Computed values

## tetragonal SrCo2As2 (space group I4/mmm)
MACE-MPA-0 (machine-learned potential) results
volume: 18 Å³/atom

## Ni2InSb (space group Pmn21), -2% uniaxial strain along [010]
PET-MAD-S 1.6 (machine-learned potential) results
volume: 16 Å³/atom

## rhombohedral ordered MgS0.5Se0.5 (space group R-3m)
PET-OMat-S (machine-learned potential) results
volume: 19 Å³/atom

## hexagonal Ru9Pt (space group P-6m2), biaxial ε∥ = -1%, (10-10) plane
r2SCAN meta-GGA results
volume: 14 Å³/atom

## Pt
DFT (PBE) results
volume: 16 Å³/atom
experiment: volume = 15.09 Å³/atom (diffraction)

## cubic Li8S3O (space group Pm-3m), biaxial ε∥ = +2.25%, (001) plane
DFT (PBEsol) results
volume: 14 Å³/atom

## monoclinic InSe (space group C2/m)
r2SCAN+D3(BJ) results
volume: 27 Å³/atom

## Hg2SSe (space group Cm)
DFT (PBEsol) results
volume: 27 Å³/atom

## monoclinic Zr2PtNiSi4 (space group Pm)
SevenNet-l3i5 (machine-learned potential) results
volume: 17 Å³/atom

## orthorhombic ordered Sn0.125Si0.875 (space group Pmm2), at 2 GPa
DFT (PBEsol) results
volume: 21 Å³/atom

## Ni2Zn3Si (space group Fd-3m)
MACE-MPA-0 (machine-learned potential) results
volume: 13 Å³/atom

## β-LiAlH4, +1% [001] uniaxial strain
DFT (PBEsol) results
volume: 8 Å³/atom
experiment: unstrained LiAlH4 (P21/c): volume = 11.47 Å³/atom (diffraction)

## tetragonal Pb2Hg3S5 (space group I-4m2), biaxial ε∥ = -1%, (001) plane
PET-OMat-S (machine-learned potential) results
volume: 30 Å³/atom

## tetragonal Zr3GeO8 (space group I-42m)
PET-OMat-S (machine-learned potential) results
volume: 11 Å³/atom
experiment: volume = 10.91 Å³/atom (diffraction)

## Mn6SnP4 (space group P-6m2)
DFT (PBE) results
volume: 12 Å³/atom

## tetragonal La2RuAlO6 (space group P4/mmm), at 5 GPa
PET-OMat-S (machine-learned potential) results
volume: 12 Å³/atom

## tetragonal Na2Zn2SiSe (space group P4mm), biaxial ε∥ = +3%, (001) plane
PET-OMAD-S (machine-learned potential) results
volume: 21 Å³/atom

## tetragonal BaCu2PBr (space group I4mm), biaxial ε∥ = +1%, (001) plane
DFT (PBE) results
volume: 25 Å³/atom

## rhombohedral ordered W0.8Mo0.2 (space group R-3m)
rev-vdW-DF2 results
volume: 16 Å³/atom

## Cu
MEAM (force field) results
volume: 12 Å³/atom
experiment: volume = 11.79 Å³/atom (293 K, diffraction)

## monoclinic Cu2NCl (space group C2)
DFT (PBEsol) results
volume: 14 Å³/atom

## rhombohedral SnSi4C3Ge2 (space group R3m), at 4 GPa
GFN1-xTB (tight binding) results
volume: 15 Å³/atom

## monoclinic InGa5Sb2As4 (space group Pm)
PET-OMAD-S (machine-learned potential) results
volume: 25 Å³/atom

## orthorhombic Ti4VCN4 (space group Immm), biaxial ε∥ = -1.6%, (001) plane
GFN1-xTB (tight binding) results
volume: 9 Å³/atom

## rhombohedral ordered Cd0.5Zn0.5Te (space group R3m), biaxial ε∥ = -1%, (0001) plane
DFT-LDA results
volume: 30 Å³/atom

## rhombohedral ordered AgCl0.5Br0.5 (space group R-3m)
DFT (PBEsol) results
volume: 22 Å³/atom

## orthorhombic W5MoN6 (space group Imm2)
DFT (PBEsol) results
volume: 10 Å³/atom

## hexagonal NbAl (space group P-6m2)
DFT (PBEsol) results
volume: 17 Å³/atom

## monoclinic B2NAs (space group C2/m), biaxial ε∥ = -2%, (001) plane
rVV10 results
volume: 11 Å³/atom

## Cd2ZnSe3 (space group I-4m2)
PBE+D3(BJ) results
volume: 27 Å³/atom

## monoclinic Nb3Cr2N5 (space group C2/m), biaxial ε∥ = +1.2%, (100) plane
MACE-MPA-0 (machine-learned potential) results
volume: 10 Å³/atom

## cubic perovskite BaZrO3, biaxial ε∥ = +1.2%, (110) plane
rigid-ion Morse (force field) results
volume: 15 Å³/atom
experiment: unstrained BaZrO3 (Pm-3m): volume = 14.73 Å³/atom (diffraction)